Calculated properties

Crystal; Symmetry; Case; Method; Average volume per atom [Å3/atom]; experimental value
zinc-blende aluminium phosphide; -; -; r²SCAN; 20.5; -
SrZn2N2; P2/m, #10; -0.8% uniaxial deformation along [100]; PBEsol; 14.5; -
SrAgNiAs2; I-4m2, #119; -; MACE-MPA-0 (machine-learned potential); 20.4; -
Ti3Pt3Ge2Si; P3m1, #156; -0.5% (0001) biaxial strain; PBE; 17.5; -
ordered PbSe0.4Te0.6; C2/m, #12; +0.5% (001) biaxial strain; MACE-MPA-0 (machine-learned potential); 33.6; -
Co4Fe4CO; Pmmm; -; PBEsol; 10.2; -
CrNiAs; P-62m; -2.4% biaxial strain in the (0001) plane; PBEsol; 12.5; unstrained CrNiAs (P-62m): volume 13.09 Å³/atom (diffraction)
Y3Al2; P42/mnm; +1.2% uniaxial strain along [001]; SevenNet-l3i5 (machine-learned potential); 26.1; -